Computed values

According to HSEsol, CaZrGeO5 (P-1) has a volume per atom of 13 Å3/atom.
At the r2SCAN meta-GGA level, InN₃Ti₄ (P6₃/mmc, No. 194) shows a volume per atom of 12 Å3/atom.
At the r2SCAN meta-GGA level, L12 Ir₃Ta (Pm3̄m, No. 221) shows a volume per atom of 15 Å3/atom. Experiment gives it a volume of 14.70 Å³/atom (diffraction).
At the r2SCAN meta-GGA level, CaPt2Al3 (C2/m) shows a volume per atom of 18 Å3/atom.